Simulation summary

r²SCAN predicts that the V_Al^× defect (site 2 of 6) in Al6N5P [Cm, No. 8] (36-atom supercell) has a net spin moment of the cell of 1 μB.

r²SCAN gives the TiIrSi2 (010) surface [Pmc21, No. 26] (thickness t = 4.6 Å) a density of states within about 0.2 eV of the Fermi level of 0.611 states/eV per atom.

HSE06 predicts that a nanosheet of Ge4SeS3 has an ionization energy of 4.60 eV.

RPBE gives the orthorhombic Ta3N5 (001) surface (thickness t = 10.2 Å) a theoretical band gap of 1.20 eV.

rev-vdW-DF2 predicts that GeTiO3 [R-3, No. 148] has a lattice constant a of 5.012 Å, a lattice constant c of 19.44 Å, a density of 3.970 g/cm³, a mean distance to the nearest neighbour of 1.956 Å and a mean spacing of the layers of 6.479 Å.

PBE+SOC gives the Sb_As defect (next to 3 Hf and 3 Zr) in HfZrAs2 [P-6m2, No. 187] (25% Sb substitution) a density of states within about 0.4 eV of the Fermi level of 0.505 states/eV per atom.

r2SCAN+D3(BJ) predicts that a nanosheet of Pt4SeS7 [P3m1, No. 156] (2 ML) has a theoretical smallest direct gap of 1.446 eV.

GGA-PBE predicts that the BaAg2S2 (11-20) surface [P-3m1, No. 164] (thickness t = 4.4 Å) has a theoretical band gap of 1.25 eV.

PBE+D3(BJ) predicts that a nanosheet of As2Si3O9 [P63/m, No. 176] (1L) has a mean distance to the nearest neighbour of 1.659 Å, a height between the outermost atoms of 4.406 Å and a lattice constant a of 6.857 Å.

PET-OMat-S (machine-learned potential) predicts that the LiIrGa2 (110) surface [Fm-3m, No. 225] (thickness t = 8.5 Å) has a surface energy of 0.87 J/m2.

r²SCAN predicts that the V_Ta^× defect (site 2 of 2) in TaC [P63mc, No. 186] (32-atom supercell) has a density of states within about 0.4 eV of the Fermi level of 0.354 states/eV per atom.

HSE06 gives a nanosheet of P-Cu2WS4 (2 ML) a theoretical band gap of 2.41 eV. Experiment gives Cu2WS4 (I-42m) an optical gap of 2.1 eV (roughly, at an unstated temperature, by diffuse reflectance, on a powder).

SevenNet-0 (machine-learned potential) predicts that Ti4N4SO [Cm, No. 8] has a volume of 17.2 Å³/atom.

Stillinger-Weber (force field) gives Zn7CdS4Se3Te [Pm, No. 6] a bulk modulus of 80 GPa.

GGA-PBEsol predicts that the (100) surface of Pt2GeSi [Pmma] (4.9 Å film) has a density of states within about 0.2 eV of the Fermi level of 0.179 states/eV per atom.

GGA-PBEsol predicts that WMo2Si6 [C222, No. 21] has a formation energy of -0.51 eV/atom.